Computed values

LaMnAu2 (P4/mmm)
functional: DFT (LDA)
DOS within ~0.2 eV of EF: 0.675 states/eV per atom
⟨vF⟩: 4.299 10⁵ m/s
spin polarisation near the Fermi level: -25.76 %
maximum site-projected spin moment: 3.832 μB

ZnSi2O5 (Cmcm)
functional: DFT-PBEsol
enthalpy of formation: -2.35 eV/atom

ZrTi5N6 (C2/m), biaxially strained by -3% in the (001) plane
functional: DFT-PBE
maximum first-shell N–neighbour separation r_max: 2.245 Å
perpendicular strain ε⊥ along the (001) normal: 1.956 %

rutile GeO2 (P42/mnm)
functional: vdW-DF-cx
remark: doubtful: the differences between the cells may be largely numerical noise or rounding
lowest q = 0 optical phonon frequency ν_opt (minus sign if imaginary): 87.16 1/cm

CaZrO2I2 (P4mm), at p = 0.5 GPa
functional: PBE+D3(BJ)
cell length a: 3.799 Å
cell parameter along the c axis: 8.995 Å
mass per unit volume: 5.335 g/cm3
mean nearest-neighbour (NN) spacing: 2.517 Å
shortest Ca nearest-neighbour distance: 2.357 Å
maximum first-shell Ca–neighbour separation r_max: 2.357 Å

ordered Sn0.25Si0.75 (R3m), lattice parameters set to GeSi3 values
functional: SevenNet-0 (machine-learned potential)
c44: 28.69 GPa

W2MoSi6 (C222), -2.4% biaxial strain in the (010) plane
functional: PET-OMat-S (machine-learned potential)
remark: without LO-TO splitting
maximum zone-center phonon frequency (no LO-TO splitting): 452 1/cm

monoclinic InSe
functional: GW (G0W0 from PBE)
computed VBM–CBM gap: 0.98 eV
experiment: InSe (phase not stated): band gap = 1.25 eV

Sn3Ge2 (P4/mbm), +1% uniaxial strain along [110], other dimensions held
functional: DFT-PBE
DOS within ~0.2 eV of EF: 0.497 states/eV per atom

HfSiO4 (Cmmm), at p = 1.5 GPa
functional: MACE-MPA-0 (machine-learned potential)
volume per atom: 10.1 Å3/atom
experiment: HfSiO4 (I41/amd) at ambient pressure: volume = 10.73 Å³/atom (diffraction)

CsTiBr3 (P63/mmc)
functional: DFT-PBEsol
DOS within ~0.2 eV of EF: 0.546 states/eV per atom
spin polarisation near the Fermi level: 86.55 %
maximum site-projected spin moment: 0.772 μB

HfZr3O8 (I-42m), +1.5% uniaxial strain along [001]
functional: DFT-PBE
computed direct gap Eg,dir: 4.250 eV

Si2GeO6 (C222), +1% biaxial strain in the (001) plane
functional: DFT-PBE
conduction-band effective mass: 0.54 m_e

RuMo3Si8 (Cmmm), -2% uniaxial strain along [010]
functional: DFT-PBEsol
volume per atom: 14.8 Å3/atom

Lu3Ni2Ge2 (Pbcm)
functional: DFT-PBE
cell length a: 5.484 Å
b-axis lattice constant: 7.610 Å
cell parameter along the c axis: 12.43 Å

high-temperature clinoenstatite (MgSiO3) (C2/c), biaxially strained by +3% in the (001) plane
functional: rigid-ion Morse (force field)
volume per atom: 11.6 Å3/atom
experiment: unstrained MgSiO3 (Pbca): volume = 10.40 Å³/atom (diffraction)